Formula	Space group	System	Theory	Remark	Result	observed
titanium indium nitride (Ti₂InN)	#166	-	r2SCAN+SOC	-	D(E) averaged from about 0.4 eV below to about 0.4 eV above EF 0.557 states/eV per atom	-
vanadium cobalt nickel silicide (V₂CoNiSi₂)	#166	neutral vacant Ni site, 24-atom simulation cell	r²SCAN	-	average outward breathing displacement of the defect's nearest neighbours -0.187 angstrom; largest displacement of a host atom 0.351 angstrom	-
tantalum vanadium gallium carbide (TaV₃Ga₂C₂)	#156	(112̄0)-oriented surface, film 4.4 angstroms in thickness	r2SCAN+D3(BJ)-ATM	-	work function 4.00 eV	-
molybdenum cobalt silicide (MoCo₃Si₄)	#146	Al substitutional on Si (next to 6 Co, 1 Mo and 6 Si), 1 of 16 replaced	r²SCAN	-	ΔE_sub 0.02 eV	-
Fr₂GeAs₂	#15	neutral vacant As site, 30-atom cell, μi = μi(pure element)	r²SCAN	-	defect formation enthalpy ΔHf 1.72 eV	-
ZrSnS₃Se	#8	ultrathin sheet, 2-layer-thick film	r2SCAN-L	doubtful	CBM depth below vacuum 6.01 eV	-
silver chromium titanium sulfide (AgCrTiS₄)	#3	-	GGA-PBEsol	doubtful: the moment doesn't fit the electron count, so bands are partly filled on this k-mesh	maximum atom-resolved spin moment 2.549 μB	-
UCu2As2	P-3m1	neutral As-on-Cu antisite, 30-atom cell	GGA-PBEsol	-	average outward breathing displacement of the defect's nearest neighbours 0.170 angstrom; largest displacement of a host atom 0.238 angstrom	-
RbAuI₄O₁₂	#1	neutral interstitial Au, 36-atom simulation cell	r²SCAN	-	calculated largest Eg near the Fermi energy 0.906 eV; calculated energy gap between occupied and unoccupied states 0.906 eV	undoped RbAuI4O12 (C2): band gap = 2.5 eV
β-USi₂	-	(112̄0)-oriented surface, film 8.0 angstroms in thickness	HSE	doubtful: the cells may be in different spin or electronic states, so their differences needn't come from the stated change	D(E) averaged from about 0.2 eV below to about 0.2 eV above EF 0.445 states/eV per atom; electron spin polarization in an energy window around EF -20.74 %; maximum atom-resolved spin moment 2.188 μB	-
Rb2PoBr6	I4/m	Cl substituting for Br (3-fold site), 1 in 24	HSE	-	calculated largest Eg near the Fermi energy 3.550 eV; calculated energy gap between occupied and unoccupied states 3.550 eV	-
RhAuCuZn intermetallic	#216	(110)-oriented surface, film 8.5 angstroms in thickness	HSE	doubtful: it includes the strain energy of another functional's geometry	E_surf 1.42 J/m^2	-
Li2EuGeS4	I-42m	-	r²SCAN	-	magnetic moment 0.88 μB per atom	-
Mo₄IrPt₂Ni intermetallic	#38	-	optPBE-vdW	-	D(E) averaged from about 0.4 eV below to about 0.4 eV above EF 0.955 states/eV per atom	-
anticotunnite Li₂S	-	-	HSE	-	calculated band gap 4.93 eV	-
V₇Co₆ intermetallic	#166	(101̄1)-oriented surface, film 4.0 angstroms in thickness	HSE	doubtful: it includes the strain energy of another functional's geometry	E_surf 3.09 J/m^2	-
HfTi2SiO8	P2/m	neutral O vacancy (next to 2 Hf and 1 Ti), 48-atom cell, from the pure elements	r²SCAN	doubtful	defect formation enthalpy ΔHf 6.22 eV	-
Ti₃Rh₃Pt₃CuPd₂	#2	-	GGA-PBEsol	-	D(E) averaged from about 0.4 eV below to about 0.4 eV above EF 0.524 states/eV per atom; isotropic shear modulus μ (Hill approximation) 118.5 GPa; E_VRH 305.6 GPa; max. Γ phonon freq. (computed cell) 250.9 cm⁻¹; mixing energy relative to TiRhPtPd and TiRhPtCu in the Pmmm structure -0.279 meV atom⁻¹; Poisson's ratio (Voigt–Reuss–Hill average) 0.289	-
MgRhZn intermetallic	#139	-	PET-OMat-S (machine-learned potential)	-	formation energy per atom -0.33 eV/atom	-
Mg₄Rh₂Ag₃ intermetallic	#164	(101̄0)-oriented surface, film 3.8 angstroms in thickness	PET-MAD-S 1.6 (machine-learned potential)	-	E_surf 1.38 J/m^2	-
SrNi2Ge	R-3m	(11-20) surface, 6.1 Å film	r²SCAN	-	mean nearest-neighbor separation 2.481 angstrom; film thickness t from the outermost nuclear positions 4.529 angstrom; shortest interatomic contact 2.294 angstrom	-
alpha-MnSO₄	-	-	r²SCAN	-	magnetic moment 0.83 μB per atom	-
calcium lanthanum telluride (CaLa₄Te₅)	#139	neutral La-on-Ca antisite defect, 50-atom simulation cell	GGA-PBEsol	-	D(E) averaged from about 0.4 eV below to about 0.4 eV above EF 0.618 states/eV per atom	-
Hf3Co2Cu2Au	Ama2	-	GGA-PBEsol	-	D(E) averaged from about 0.4 eV below to about 0.4 eV above EF 0.710 states/eV per atom; mixing energy relative to Hf₃Co₂Au₃ and Hf₃Co₂Cu₃ in the P6̄2m structure -9.183 meV atom⁻¹	-
BaCaCdSb2	Cmc21	(100) surface, 9.4 Å film	HSE	-	mean nearest-neighbor separation 3.009 angstrom; film thickness t from the outermost nuclear positions 7.482 angstrom; shortest interatomic contact 2.798 angstrom	-
Mo₃ScCo₈ intermetallic	#5	large pair separation	TASK	doubtful	D(E) averaged from about 0.4 eV below to about 0.4 eV above EF 0.915 states/eV per atom; electron spin polarization in an energy window around EF -11.33 %; total spin magnetic moment of the cell 17.38 μB; maximum atom-resolved spin moment 1.930 μB	-
Ba₂AgCuTe₂F₂	#115	neutral vacant F site (site 2 of 2), 32-atom simulation cell	GGA-PBEsol	-	calculated largest Eg near the Fermi energy 0.630 eV; calculated energy gap between occupied and unoccupied states 0.150 eV	-
cadmium mercury zinc telluride (CdHg₃Zn₄Te₈)	#25	neutral vacant Zn site (site 1 of 3), 32-atom cell, μi = μi(pure element)	HSE	doubtful: it includes the strain energy of another functional's geometry	defect formation enthalpy ΔHf 3.02 eV	-
triclinic CuWO₄	-	Nb substitutional on W, 1 of 4 replaced	HSE	not the ground state; doubtful	calculated largest Eg near the Fermi energy 1.273 eV	undoped CuWO4 (triclinic, wolframite-related, P-1): band gap = 2.3 eV (300 K, optical absorption)
Fe₂Ru₃Co₄Ni intermetallic	#6	-	GGA-PBEsol	doubtful: the cell and its end members may not have kept one structure	mixing energy relative to Fe₅Co₄Ni and Ru₅Co₄Ni in the P4/m structure 65.42 meV atom⁻¹	-
CaAl2Se4	I422	-	mTASK	-	average electron effective mass 0.45 m_0	-
barium calcium arsenide (BaCaAs₂)	#187	Ge substitutional on As, 1 of 16 replaced	HSE	doubtful: it includes the strain energy of another functional's geometry	ΔE_sub 1.87 eV	-